BaSiP2O8 (C2/m), Ge substituting for Si, 1 in 4 by r²SCAN+rVV10 (remark: doubtful: it includes the strain energy of another functional's geometry) -> substitution energy 3.31 eV
W2VReS8 (Pmm2), neutral W vacancy (site 2 of 2), 24-atom cell, from the pure elements by LDA (remark: doubtful: it includes the strain energy of another functional's geometry) -> E_f 6.70 eV
FePd5, (010) film, about 11 Å thick by r2SCAN -> calculated energy band gap 0.00 eV
tetragonal LaRhSn₅ intermetallic (P4/mmm, tetragonal), neutral Va_Sn center (12-fold site), 28-atom supercell by r2SCAN -> electronic density of states near the Fermi level (within about 0.4 eV) 0.448 states/eV per atom
monoclinic PbCdSn₂Te₄ (lead cadmium tin telluride) (C2/m, monoclinic) by PBEsol -> incompressibility 48 GPa
HfGe2 (C2/c), Sn substituting for Ge (8-fold site), 1 in 20 by PBEsol -> electronic density of states near the Fermi level (within about 0.4 eV) 0.287 states/eV per atom
hexagonal Sc₃Sb₂Te (P6₃/mmc, hexagonal) by AM05 -> electronic density of states near the Fermi level (within about 0.4 eV) 0.413 states/eV per atom
ilmenite cadmium metastannate (R-3, rhombohedral), Lu_Sn center, sublattice concentration 1/8 by MS-PBEl (remark: doubtful: it includes the strain energy of another functional's geometry) -> substitution energy -2.28 eV
LiHg2GaTe4 (I-42m) by PBEsol+D3(BJ) -> incompressibility 41 GPa
Zn3SiGe2P6 (C2) by PBEsol+D3(BJ) -> mh* (harmonic average over directions) 0.186 m0
trigonal LiGeBiTe₃ (P3m1, trigonal), Sb_Bi center, sublattice concentration 1/4 by HSE06 -> calculated maximum bandgap in the neighbourhood of the Fermi energy 1.273 eV, calculated electronic gap between occupied and empty levels 1.273 eV
monoclinic gallium(III) selenide (C2/m, monoclinic) by rVV10 -> average volume per atom 25.9 A^3/atom [lab value: Ga2Se3 (Cc): volume 24.56 Å³/atom (diffraction)]
trigonal La₃N₂S (P-3m1, trigonal) by SevenNet-0 (machine-learned potential) -> Hill shear modulus 31.87 GPa, VRH Young's modulus 86.46 GPa, second-order elastic constant C11 144.4 GPa, second-order elastic constant C12 91.33 GPa, second-order elastic constant C13 73.27 GPa, second-order elastic constant C33 140.8 GPa
rhombohedral Fe₄PtNi₃ intermetallic (R3m, rhombohedral), (11-20) facet, 3.8 Å thick layer by PBEsol -> work function Φ 4.56 eV
monoclinic HfSnS₂Te₂ (P2/m, monoclinic), sheet, 1-layer slab by HSE06+D3(BJ) (remark: doubtful) -> work function Φ 5.43 eV
monoclinic CoBiS₂ (cobalt bismuth sulfide) (C2/m, monoclinic) by HISS -> average volume per atom 19.5 A^3/atom
orthorhombic HfZrTi₆N₈ (hafnium zirconium titanium nitride) (Fmmm, orthorhombic) by LAK (remark: doubtful: it includes the strain energy of another functional's geometry) -> ΔHf -1.79 eV per atom
tetragonal Sc₅RhPd₄ intermetallic (P4/mmm, tetragonal), (110) facet, 9.2 Å thick layer by r2SCAN (remark: doubtful: the average over energy may be far from the value at the Fermi level itself, and can even change the other way) -> electronic density of states near the Fermi level (within about 0.2 eV) 0.534 states/eV per atom
monoclinic Y₃Ru₃Ga₈ intermetallic (C2/m, monoclinic) by r²SCAN+rVV10 -> electronic density of states near the Fermi level (within about 0.4 eV) 0.488 states/eV per atom
W5Ag3 (Immm), (100) surface, 8.3 Å film by PBEsol -> surface energy γ 2.71 J/m^2
cubic MoZn₃ intermetallic (Pm-3m, cubic), (111) facet, 6.6 Å thick layer by HSE06 -> electronic density of states near the Fermi level (within about 0.2 eV) 0.677 states/eV per atom
tetragonal Y₄Ag intermetallic (I4/mmm, tetragonal) by SevenNet-l3i5 (machine-learned potential) (remark: without LO-TO splitting) -> ω_max(Γ) 126 cm⁻¹
hexagonal Nb₂Mn₃Ir intermetallic (P6₃/mmc, hexagonal), neutral Mn_Nb center, 36-atom supercell by r2SCAN (remark: doubtful: the moment doesn't fit the electron count, so bands are partly filled on this k-mesh) -> M_tot per cell 37.15 μ_B, largest on-site spin moment 3.767 μ_B
trigonal MgYAlGe₂ (magnesium yttrium aluminum germanide) (P3m1, trigonal), As_Ge center (next to 1 Al, 3 Mg and 3 Y), sublattice concentration 1/12 by BEEF-vdW (remark: doubtful) -> electronic density of states near the Fermi level (within about 0.4 eV) 0.183 states/eV per atom
monoclinic La₂AgZn intermetallic (Pm, monoclinic) by BEEF-vdW -> average volume per atom 28.6 A^3/atom
orthorhombic VW₂Si₆ (vanadium tungsten silicide) (C222, orthorhombic), neutral Va_V center, 36-atom supercell by PBEsol -> electronic density of states near the Fermi level (within about 0.4 eV) 0.301 states/eV per atom
tetragonal RbLiWO₄ (rubidium lithium tungsten oxide) (I-4, tetragonal), (100) facet, 11.5 Å thick layer by r2SCAN -> electron affinity (EA) 1.85 eV
tetragonal YGeS (I4/mmm, tetragonal) by r2SCAN -> electronic density of states near the Fermi level (within about 0.4 eV) 0.336 states/eV per atom
cubic aluminum (P4₁32, cubic) by r2SCAN -> average volume per atom 16.4 A^3/atom [lab value: Al (Fm-3m): volume 16.60 Å³/atom (diffraction)]
W3CrB4 (Imm2) by SG4 -> electronic density of states near the Fermi level (within about 0.2 eV) 0.442 states/eV per atom
monoclinic Ti₂Ru₃Ni₂Al₃ intermetallic (C2/m, monoclinic) by r2SCAN -> shortest interatomic distance d_min 2.511 angstrom
rhombohedral Mg₄NiCu₂ intermetallic (R-3m, rhombohedral), (0001) facet, 7.0 Å thick layer by r2SCAN -> mean nearest-neighbour distance 2.572 angstrom, z_max − z_min of the slab's atomic positions 5.217 angstrom, shortest interatomic distance d_min 2.544 angstrom